DFT results

formula, symmetry, case, expt., theory, result
NaGdCu2F8, No. 97, -, -, r2SCAN+U, theoretical band gap 3.46 eV
NbV2C2, No. 166, -, -, r2SCAN with the coupling to phonons, "r2SCAN electronic specific heat coefficient γ, including any spin-orbit correction 8.16 mJ/(mol K²)"
Sc2RuIn, No. 123, -, "volume = 19.23 Å³/atom (293 K, diffraction)", r2SCAN meta-GGA, volume 19.3 Å³ per atom
Y3Ga5O12 garnet, -, -, "band gap = 6.6 eV (garnet, 298 K)", an optimally tuned hybrid with spin-orbit coupling, theoretical band gap 6.24 eV
ordered Ge0.75Si0.25Te, No. 160, -, -, r2SCAN+rVV10, net magnetization 0.00 μB per atom
pseudobrookite-type Sc2TiO5, -, "temperature: 300, grain: 20", -, r2SCAN meta-GGA, κ_L along c at room temperature (r2SCAN-BTE) 9.85 W/(m K)
MnFe2Ge3, Cmmm, -, -, DFT (PBEsol), "maximum spin polarization of the phonon-limited current over all directions 0.00 %; magnitude of the average transport spin polarization (electron–phonon scattering only) 0.00 %; ρ_el-ph (T = 300 K, lowest-resistivity direction) 16.33 μΩ cm"
InAsO3, No. 160, -, -, HSE06 hybrid DFT, theoretical band gap 4.29 eV